We ran r2SCAN on ordered Ga₀.₅Al₀.₅ [C2/m, no. 12] (biaxially strained by +3% in the (001) plane) (remark: doubtful: the k-mesh, or the interpolation on it, may be too coarse) and found that its near-Fermi-level density of states (DOS, window half-width ≈ 0.2 eV) is 0.350 states/eV per atom.
When LiFeS2 [C2/m] is calculated with PBEsol, the maximum local spin moment is 0.902 μ_B.
When ordered Mg₀.₅Cd₀.₅Sn₀.₅Ge₀.₅O₃ [R3, no. 146] is calculated with SevenNet-l3i5 (machine-learned potential), the lowest zone-center optical phonon frequency (negative if imaginary) is 120.9 cm⁻¹.
When Cd3 Hg1 Pd3 Sn1 [Pm, no. 6] (biaxially strained by +2% in the (100) plane) is calculated with PBE (remark: doubtful), the longest center-to-vertex distance in the Pd coordination polyhedron is 3.432 Å.
When ordered AlP₀.₅As₀.₅ [R3m, no. 160] is calculated with r2SCAN+D4, the mean atomic volume is 21.4 Å³/atom.
When Br6 Mg1 Pb1 Sn1 [P312, no. 149] is calculated with LDA, the computed band gap is 1.67 eV.
We ran GW (G0W0 from PBE) on Al3 O6 Sc1 [R3, no. 146] and found that its computed Eg^dir is 7.958 eV.
We ran PBE on Ge1 Hf2 O6 [C2, no. 5] (biaxially strained by +2.4% in the (100) plane) and found that its mean atomic volume is 22.3 Å³/atom.
When antimony (Sb) [P4/mmm, no. 123] is calculated with r2SCAN, the near-Fermi-level density of states (DOS, window half-width ≈ 0.4 eV) is 0.494 states/eV per atom and the E − E(I41/amd) is -108.9 meV atom⁻¹.
We ran r2SCAN on In1 N5 Y4 [R3̄m, no. 166] and found that its direction-averaged hole mass mh (harmonic mean) is 0.473 mₑ.
We ran PBEsol on ordered CuS₀.₇₅Se₀.₂₅ [P3m1, no. 156] (pressure: 3 GPa) and found that its mean atomic volume is 17.0 Å³/atom.
When MnB4 [Immm] (spins ferromagnetic) is calculated with LDA, the magnetic moment per atom is 0.09 μ_B/atom.
When C3 Ti4 [R3m, no. 160] is calculated with PBEsol, the mean atomic volume is 11.3 Å³/atom.
When Bi1 Ga1 In2 Se6 [R3, no. 146] (sheared by +3.6% between the [112̄0] and [0001] axes) is calculated with PBE0@PBE, the computed Eg^dir is 2.117 eV.
We ran GLLB-SC on h-boron nitride [P6₃/mmc, no. 194] (biaxially strained by +2% in the (0001) plane) and found that its computed band gap is 6.16 eV. Experimentally, unstrained BN (hexagonal, P63/mmc) has a band gap of 5.97 eV (bulk).
When As3 Ga2 In1 [P3m1, no. 156] (biaxially strained by -0.8% in the (101̄0) plane) is calculated with GFN1-xTB (tight binding), the strain energy is 0.991 meV atom⁻¹ and the ⟨σ∥⟩ (tension positive) is -0.812 GPa.
We ran HSE06@PBE on a sheet of InGaTe2 and found that its computed Eg^dir is 2.071 eV.
When ordered Ga₀.₅Al₀.₅As [Cm, no. 8] (-1.5% [100] uniaxial strain) is calculated with CHGNet 0.3.0 (machine-learned potential), the strain energy is 0.465 meV atom⁻¹ and the σ (uniaxial, tension positive) is -0.425 GPa.
We ran PBE+U on Mn2 Ni1 O18 V6 [P1̄, no. 2] and found that its maximum local spin moment is 4.540 μ_B.
We ran LDA on ordered TiNCl₀.₅Br₀.₅ [Pmm2, no. 25] (biaxially strained by -1.5% in the (001) plane) and found that its mean atomic volume is 16.2 Å³/atom.
We ran PET-OMAD-S (machine-learned potential) on YScAl2N4 [Pmm2] and found that its enthalpy of formation is -1.50 eV/atom.
When N8 Si3 Zr3 [Pm, no. 6] is calculated with WC, the mean atomic volume is 13.6 Å³/atom.
When CoZnOS [P3m1] (-1.2% biaxial strain in the (0001) plane) is calculated with PBEsol, the mean atomic volume is 14.4 Å³/atom.
When cadmium diphosphide (CdP₂) [I4₁22, no. 98] is calculated with WC, the direction-averaged hole mass mh (harmonic mean) is 0.546 mₑ.
We ran PBE on Dy3 In1 V3 [P2₁/m, no. 11] and found that its mean atomic volume is 23.1 Å³/atom.
When ScBN2 [R-3m] is calculated with PBE, the mass per unit volume is 4.119 g/cc, the average nearest-neighbor distance ⟨dNN⟩ is 1.992 Å, the a-axis length is 2.882 Å, the lattice parameter c is 28.17 Å and the mean distance d_avg of the 6 nearest atoms from the B site is 1.930 Å.
When cubic Laves phase TaV₂ (same cell size and shape as HfV₂) is calculated with SCAN, the near-Fermi-level density of states (DOS, window half-width ≈ 0.2 eV) is 1.416 states/eV per atom.
We ran PBEsol on ordered Zr₀.₅Ti₀.₅Se₂ [P4̄m2, no. 115] (pressure: 0.5 GPa) and found that its relative volume change is -0.588 %.
When CoNi3B2 [Fmm2] (+1% uniaxial strain along [001]) is calculated with PBEsol, the longest center-to-vertex distance in the Co coordination polyhedron is 2.674 Å and the average lateral strain is -0.294 %.
We ran PBE on δ-titanium hydride and found that its lowest zone-center optical phonon frequency (negative if imaginary) is 1106 cm⁻¹.
When vanadium pentoxide (V₂O₅) [P2₁/c, no. 14] is calculated with r2SCAN, the computed Eg^dir is 1.952 eV. Experimentally, V2O5 (Pmmn) has a smallest direct gap of 2.3 eV (powder, diffuse reflectance).
When As1 Br1 W1 [P6̄m2, no. 187] (pressure: 6 GPa) is calculated with PBE+D3(BJ), the mean atomic volume is 17.8 Å³/atom.